DFT results

r2SCAN run on NiO₉P₃Rb (P6̄c2, No. 188) finished: largest spin moment on one atom = 1.770 μB
PBE run on TiVO₄ (titanium vanadium oxide) (I4̄m2, No. 119), -3.6% strain applied along the [001] axis finished: largest spin moment on one atom = 0.948 μB, energy relative to the unstrained cell = 4.647 meV/atom, uniaxial stress, positive in tension = -3.660 GPa
PBE run on double perovskite La₂LiO₆Ru, -0.75% strain applied along the [010] axis (remark: not the ground state) finished: largest spin moment on one atom = 1.476 μB, energy relative to the unstrained cell = 0.166 meV/atom, uniaxial stress, positive in tension = -0.554 GPa; vs experiment: unstrained La2LiO6Ru (P21/c): ordered moment = 2.2 μB (powder, for Ru, neutron diffraction)
SCAN run on MgMnO₂ (magnesium manganese oxide) (R3̄m, No. 166) (remark: not the ground state) finished: largest spin moment on one atom = 4.523 μB
PBE run on PdCrO₂ (palladium chromium oxide) (C2/m, No. 12), uniaxially strained by +3% along [010], zero transverse strain finished: largest spin moment on one atom = 2.659 μB, energy relative to the unstrained cell = 7.590 meV/atom, uniaxial stress, positive in tension = 7.301 GPa; vs experiment: unstrained PdCrO2 (delafossite, R-3m): ordered moment = 2.2 μB (single crystal, for Cr, 2 K, single-crystal neutron diffraction)
PBE run on RhNi2Zn2C2 (Pbam) finished: largest spin moment on one atom = 0.000 μB
AM05 run on manganese titanate-I, biaxial ε∥ = -3%, (0001) plane finished: largest spin moment on one atom = 4.157 μB; vs experiment: unstrained MnTiO3 (R-3): ordered moment = 4.55 μB (for Mn, at 4.2 K, by neutron diffraction)
PBE+rVV10L run on CdCl2-type CoCl2 (R-3m), +1.6% uniaxial strain along [11-20] finished: largest spin moment on one atom = 2.524 μB; vs experiment: unstrained CoCl2 (rhombohedral, R-3m): ordered moment = 3.1 μB (for Co, neutron diffraction)
PBE+U run on Li3MnO3 (P42/mnm) finished: largest spin moment on one atom = 3.800 μB
PBE run on Pb₂CrWTe₆ (lead chromium tungsten telluride), atomically thin sheet finished: largest spin moment on one atom = 2.457 μB
PBE+U run on GdPd₄As₆ (gadolinium palladium arsenide) (C2/c, No. 15) finished: largest spin moment on one atom = 6.920 μB
PBE+U run on CrNbF6 (I4/mmm), +1.5% biaxial strain in the (001) plane finished: largest spin moment on one atom = 3.612 μB, energy relative to the unstrained cell = 5.265 meV/atom, mean in-plane stress, positive in tension = 3.082 GPa
PBE+U run on CoGe₂O₆Tl₂ (C222₁, No. 20) finished: largest spin moment on one atom = 2.700 μB
PBE+U run on Cs₂RbFe₃F₉ (cesium rubidium iron fluoride) (R3̄m, No. 166) finished: largest spin moment on one atom = 3.770 μB
revTPSS run on spinel mercury chromium sulfide finished: largest spin moment on one atom = 2.964 μB; vs experiment: ordered moment = 2.71 μB (for Cr, 4.2 K)
PBE+U run on Cs₂FeO₂ (cesium iron oxide) (Ibam, No. 72) finished: largest spin moment on one atom = 3.660 μB